rutile germania / PBE0 / cell volume per atom 9.3 Å3/atom [experiment: volume = 9.21 Å³/atom (diffraction)]
Li2Rh (P6/mmm, No. 191) / DFT (PBEsol) / cell volume per atom 13.0 Å3/atom